Mg4Nb2O9 [P-3c1] by revPBE+D3 -> lattice parameter a 5.167 Å, unit cell dimension c 13.986 Å [experiment: a = 5.161, c = 14.028 Å (diffraction)]